{"formula": "BaSr2PbSb2O", "sg": "I4mm", "xc": "GGA-PBEsol", "formation energy [eV/atom]": -1.3}
{"formula": "BiO6SbSnSr", "sg": "R3", "xc": "B1WC", "calculated band gap [eV]": 3.4}
{"formula": "Ge2SeSnTe2", "sg": "P3m1", "xc": "r2SCAN50", "remark": "doubtful: the k-mesh, or the interpolation on it, may be too coarse", "calculated smallest direct gap [eV]": 1.803}
{"formula": "Ba3MoO6", "sg": "R-3", "xc": "PET-OMat-S (machine-learned potential)", "volume [Å³/atom]": 19}
{"formula": "GaLuSe2", "sg": "Pm", "xc": "HSE", "calculated band gap [eV]": 0.6}
{"formula": "Al3Bi3Cd2Te3Zn", "sg": "Cm", "xc": "r2SCAN+D3(BJ)-ATM", "volume [Å³/atom]": 32}
{"formula": "Hf2NbSi", "sg": "P4/mmm", "xc": "GGA-PBEsol", "lowest optical phonon at the zone centre (negative if imaginary) [cm⁻¹]": 102.3, "resistivity from phonons at 300 K (in the basal plane) [μΩ cm]": 24.75, "resistivity from phonons at 300 K (along c) [μΩ cm]": 48.22, "electron-phonon coupling constant λ": 0.543, "electrons' mean free path at 300 K [nm]": 4.464}
{"formula": "AlCu2O2ScTe2", "sg": "P4mm", "xc": "MACE-MPA-0 (machine-learned potential)", "remark": "doubtful: the cell is unstable against strain in DFT", "elastic constant C11 [GPa]": 132.1, "elastic constant C12 [GPa]": 43.04, "elastic constant C13 [GPa]": 13.17, "elastic constant C33 [GPa]": 52.47, "elastic constant C44 [GPa]": -36.29}
{"formula": "Ge2PdRhSr", "sg": "I-4m2", "xc": "DFT-LDA", "volume [Å³/atom]": 18}
{"formula": "half-Heusler GePtTi", "sg": "F-43m", "case": "+1.5% biaxial strain parallel to (110)", "xc": "optB86b-vdW", "energy relative to the unstrained cell [meV/atom]": 6.162, "mean in-plane stress, positive in tension [GPa]": 3.644}
{"formula": "Al3GaRu4", "sg": "Im-3m", "xc": "r²SCAN", "bulk modulus [GPa]": 225}
{"formula": "AlNbPd2", "sg": "P4/mmm", "xc": "r2SCAN+SOC", "remark": "doubtful: it includes the strain energy of another functional's geometry", "formation energy [eV/atom]": -0.6}
{"formula": "gamma′-AlNi3", "case": "(110) plane strained biaxially by +3.6%, remaining dimensions unchanged", "xc": "SOGGA", "magnetic moment [μB/atom]": 0.2, "expt.": "unstrained AlNi3 (Pm-3m): saturation moment per atom 0.0563 μB (magnetization measurement)"}
{"formula": "BiIn", "sg": "P4/nmm", "xc": "HSE06+D3(BJ)", "remark": "without LO-TO splitting", "highest zone-center phonon [cm-1]": 137}
{"formula": "wurtzite MgTe", "case": "sheared by +3% between the [11-20] and [1-100] axes", "xc": "r²SCAN", "calculated smallest direct gap [eV]": 3.096, "expt.": "unstrained MgTe (β, wurtzite, P63mc): band gap 3.49 eV (direct)"}
{"formula": "WAu4", "sg": "R-3m", "xc": "HISS", "calculated band gap [eV]": 0.0}
{"formula": "BrClHg2I4", "sg": "P1", "xc": "HSE06+D3", "density [g/cm³]": 5.153, "mean distance to the nearest neighbour [Å]": 2.527, "lattice constant a [Å]": 7.101, "lattice constant b [Å]": 7.300, "lattice constant c [Å]": 7.825, "mean distance from Cl to its nearest neighbour [Å]": 2.341}
{"formula": "Fe6Ni3SiGe2", "sg": "Imm2", "xc": "GGA-PBEsol", "density of states within about 0.4 eV of the Fermi level [states/eV per atom]": 0.839, "spin polarisation near the Fermi level [%]": -41.49, "shear modulus (Hill average) [GPa]": 51.76, "Young's modulus (Hill average) [GPa]": 143.1, "highest zone-centre vibration of the computed cell [cm⁻¹]": 325.1, "largest spin moment on one atom [μB]": 2.590}
{"formula": "Rh2Ta3Ti", "sg": "P4mm", "xc": "r2SCAN+SOC", "calculated band gap [eV]": 0.0}
{"formula": "Cd2OTe", "sg": "I-42d", "case": "-1.5% biaxial strain in the (001) plane", "xc": "r²SCAN", "volume [Å³/atom]": 24}
{"formula": "pyrite-type PbO2", "sg": "Pa-3", "xc": "r²SCAN", "volume [Å³/atom]": 13, "expt.": "PbO2 (P42/mnm): volume 13.88 Å³/atom (diffraction)"}
{"formula": "Au2Ge2ScY", "sg": "P3m1", "xc": "r²SCAN", "remark": "without LO-TO splitting", "highest zone-center phonon [cm-1]": 233}
{"formula": "HgSe2Zn", "sg": "Pmn2_1", "xc": "GGA-PBEsol", "formation energy [eV/atom]": -0.4}
{"formula": "Na3SbTe3", "sg": "R3m", "xc": "GGA-PBEsol", "density [g/cm³]": 4.214, "mean distance to the nearest neighbour [Å]": 2.949, "lattice constant a [Å]": 11.24, "lattice constant c [Å]": 6.197, "mean distance from the Na site to its 7 nearest neighbours [Å]": 3.417}
{"formula": "Cd3Mg2S4Se", "sg": "Imm2", "case": "+0.75% biaxial strain parallel to (001)", "xc": "r2SCAN-L", "energy relative to the unstrained cell [meV/atom]": 0.356, "mean in-plane stress, positive in tension [GPa]": 0.322}
{"formula": "Al3SiSr", "sg": "I4mm", "xc": "HISS", "volume [Å³/atom]": 21}
{"formula": "ClF2K3", "sg": "Immm", "xc": "r²SCAN", "volume [Å³/atom]": 24}
{"formula": "Ge2PbSi", "sg": "Pmm2", "xc": "GAM", "remark": "without LO-TO splitting", "highest zone-center phonon [cm-1]": 324}
{"formula": "Ga2NP", "sg": "R3m", "case": "+1% [1-100] uniaxial strain", "xc": "PET-MAD-S 1.6 (machine-learned potential)", "volume [Å³/atom]": 16}
{"formula": "FePdPt2", "sg": "P4/mmm", "case": "+1.5% [110] uniaxial strain", "xc": "EAM (force field)", "energy relative to the unstrained cell [meV/atom]": 1.993, "uniaxial stress, positive in tension [GPa]": 3.014}
{"formula": "SSe3Zn4", "sg": "Cm", "xc": "Stillinger-Weber (force field)", "volume [Å³/atom]": 22}
{"formula": "TaW3", "sg": "Ama2", "xc": "HISS+SOC", "calculated band gap [eV]": 0.0}